Simulation summary

Formula & Space group & Case & Method & Remark & Result & measured \\
\hline
AlZrCN & P4/mmm & +1.5% biaxial strain in the (001) plane & r²SCAN & - & lowest optical phonon at the zone centre (negative if imaginary) -37.03 cm⁻¹ & - \\
CuAu-type In0.5Ga0.5P & - & - & PBEsol & - & lowest optical phonon at the zone centre (negative if imaginary) 78.55 cm⁻¹ & - \\
zeta′-Ag2Ga & - & - & PBEsol & doubtful & density of states at the Fermi level 0.351 states/eV per atom & - \\
Nb3MoSe6Te2 & Pm & - & rev-vdW-DF2 & - & mean distance from the Nb site to its 6 nearest neighbours 2.647 Å & - \\
FePtPdNi & P2/m & +1.5% uniaxial strain along [100] & EAM (force field) & - & energy relative to the unstrained cell 1.235 meV/atom; uniaxial stress, positive in tension 2.078 GPa & - \\
Ge2Si9C & P3m1 & -0.8% (0001) biaxial strain & PBEsol & - & strain normal to the (0001) plane 0.309 % & - \\
MnSnCl6 & R3 & +2% (0001) biaxial strain & rev-vdW-DF2 & - & strain normal to the (0001) plane -0.827 % & - \\
AuScSe2 & P3m1 & +2.4% biaxial strain in the (11-20) plane & PET-OMAD-S (machine-learned potential) & - & lowest optical phonon at the zone centre (negative if imaginary) 60.50 cm⁻¹ & - \\
Ta2IrCo5 & Amm2 & - & r²SCAN & doubtful: it includes the strain energy of another functional's geometry & formation energy -0.17 eV/atom & - \\
bazirite (barium zirconium trisilicate) & - & (0001) biaxial strain, ε∥ = -4.5%, ε⊥ = 0 & PBE & - & energy relative to the unstrained cell 46.78 meV/atom; mean in-plane stress, positive in tension -12.47 GPa & - \\
MnN (manganese mononitride) & P63mc & - & AM05 & - & volume 9.5 Å³/atom & - \\
GaB3N2As2 & R3m & - & vdW-DF-C09 & - & density of states within about 0.2 eV of the Fermi level 0.022 states/eV per atom & - \\
ZrNbMo2N4 & P2/m & +0.75% biaxial strain in the (001) plane & r²SCAN & - & volume 10.8 Å³/atom & - \\
Al3PAsSb & P3m1 & - & r²SCAN & - & theoretical band gap 0.79 eV & - \\
CaMnBi2 & I-4m2 & - & PBE & doubtful & density of states within about 0.2 eV of the Fermi level 0.232 states/eV per atom & - \\
AsSbSeTe2 & R3m & - & HSE06@PBE & doubtful: the step to a band edge, which was taken from another method's bands, may not hold here & theoretical band gap 0.26 eV & - \\
CSiO4 & P-3m1 & - & HSE06 & - & theoretical band gap 3.80 eV & - \\
GeBiSbTe4 & C2/m & - & r²SCAN & doubtful: it includes the strain energy of another functional's geometry & formation energy 0.03 eV/atom & - \\
LiMo3S6 & P-3m1 & - & PBE+D3(BJ) & - & lattice constant a 3.202 Å; lattice constant c 17.88 Å; density 5.097 g/cm³; mean distance to the nearest neighbour 2.425 Å & - \\
Hf8C5 & R-3m & +1% (0001) biaxial strain & PBEsol & - & volume 15.2 Å³/atom & - \\
Sn3N4 (tritin tetranitride) & P31c & - & PBEsol & - & elastic Debye temperature 358.9 K & - \\
Mo2RuIrO8 & Cmmm & - & SevenNet-0 (machine-learned potential) & doubtful: it relaxed to a cell whose proportions differ from the given one's by over 8% & volume 11.5 Å³/atom & - \\
CuAu-ordered Ga0.5Al0.5N & - & - & PBE0@PBE & - & theoretical smallest direct gap 4.596 eV & - \\
CrRuCl3Br3 & R3 & - & MACE-MPA-0 (machine-learned potential) & doubtful: it includes the strain energy of another functional's geometry & formation energy -0.82 eV/atom & - \\
La2V3Ni9As7 & P-6 & - & PBE & - & lattice constant a 9.532 Å; lattice constant c 3.897 Å & - \\
A-type yttrium sesquioxide & - & - & PBEsol & - & shear modulus (Hill average) 51.28 GPa; Young's modulus (Hill average) 138.2 GPa; elastic constant C11 258.9 GPa; elastic constant C12 149.4 GPa; elastic constant C13 101.3 GPa & Y2O3 (Ia-3): Young's modulus 173 GPa (polycrystal, 293 K); Y2O3 (cubic, Ia-3): shear modulus 65.5 GPa (polycrystal, 298 K, resonance) \\
Ti5SnN6 & C2/m & +3% (001) biaxial strain & PBE & - & longest distance from Ti to its first shell of neighbours 2.334 Å; strain normal to the (001) plane -2.108 % & - \\
rutile-type nickelous fluoride & - & +2% (001) biaxial strain & PBEsol & doubtful; without LO-TO splitting & highest zone-center phonon 400 cm-1 & - \\
MoCrC2 & P63/mmc & - & LAK & doubtful: it includes the strain energy of another functional's geometry & formation energy 0.27 eV/atom & - \\
CsCl-type YCu & - & - & PET-OMat-S (machine-learned potential) & - & shear modulus (Hill average) 33.60 GPa; Young's modulus (Hill average) 86.85 GPa; elastic constant C11 110.9 GPa; elastic constant C12 49.16 GPa; elastic constant C44 35.55 GPa; Poisson's ratio (Hill average) 0.292 & C11 113.4 GPa (300 K, experiment quoted from Morris et al. 2004), C12 48.4 GPa (300 K, experiment quoted from Morris et al. 2004), C44 32.3 GPa (300 K, experiment quoted from Morris et al. 2004), Poisson's ratio 0.3 (from measured elastic constants) \\
NbMo & Cmmm & - & PBE & - & transverse speed of sound in a polycrystal 2.813 km/s; elastic Debye temperature 367.4 K & Nb0.5Mo0.5 (alloy, bcc, Im-3m): Debye temperature 380 K (calorimetric) \\
Sr2GaMnO5F & Pmmm & +3% [100]/[001] shear strain & PET-OMat-S (machine-learned potential) & not the ground state & energy relative to the unstrained cell 3.328 meV/atom; shear stress 2.946 GPa & - \\